Computed values

1. titanite-type CaGe2O5 (C2/c), C substituting for Ge (6-fold site), 1 in 8: DFT (LDA) (remark: doubtful: it includes the strain energy of another functional's geometry) substitution energy E_sub 5.2 eV
2. Pt2GaSi(001) surface (P21/m), thickness t = 6.2 Å: PET-MAD-S 1.6 (machine-learned potential) surface energy σ 1.3 J m-2
3. Sc2V2As3PO16 (Cm): DFT-r2SCAN max. atomic spin moment ms 1.855 μB, energy of mixing ΔE_mix (reference states: ScVP2O8 and ScVAs2O8, both in space group C2/m) 5.005 meV/atom
4. AuAl8 (I4/mmm): r2SCAN+rVV10 N(E) within ~0.2 eV of EF 0.306 states/eV per atom
5. Ba2As5P (Cm): DFT-r2SCAN calculated band gap 0.7 eV
6. Al5P2Sb3 (Imm2): DFT-PBEsol average volume per atom 25 A^3/atom
7. orthorhombic MnAl6, Sb substituting for Al (Sb_Al) (site 1 of 3), substitution level 1/24: HSEsol N(E) within ~0.4 eV of EF 0.196 states/eV per atom
8. EuPt2 (Fd-3m): DFT-PBEsol lattice parameter a 7.666 angstrom [measured: a = 7.641 Å (diffraction)]
9. NaC4N3 (P-1), B substituting for C (B_C) (site 2 of 4), 3.12% B doping: DFT-r2SCAN lattice parameter a 3.673 angstrom, length of lattice vector b 7.725 angstrom, unit cell dimension c 9.290 angstrom, average distance from the dopant site to its nearest neighbor 1.279 angstrom, atomic volume change ΔΩ/Ω0 0.856 %
10. BaIrO3(10-10) surface (P63mc), thickness t = 4.9 Å: MACE-MPA-0 (machine-learned potential) surface energy σ 0.5 J m-2
11. RbO4I (I41/a), (001) surface, 12.9 Å film: DFT-PBEsol surface energy σ 0.1 J m-2
12. Sr2Ca3Zn2 (C2/m): OFR2 (remark: doubtful: it includes the strain energy of another functional's geometry) formation energy per atom -0.1 eV per atom
13. Ca4Cu2SO5 (C2/m): MACE-MPA-0 (machine-learned potential) average volume per atom 15 A^3/atom
14. Hg3ZnSe4 (I-42m), Tl substituting for Hg (Tl_Hg) (site 2 of 2), substitution level 1/12: DFT-HSE06 calculated electronic gap between occupied and empty levels 0.000 eV
15. Mg5TiIr6, slab model of the (001) surface, ~13 Å thick ({110} of the parent cubic lattice), outermost Mg replaced by In: DFT-r2SCAN work function φ 4.3 eV
16. Sc8Si3Te4Se (R-3m), neutral Sc-site vacancy (V_Sc) (next to 3 Si and 3 Te), 32-atom host supercell: DFT-HSE06 N(E) within ~0.4 eV of EF 0.241 states/eV per atom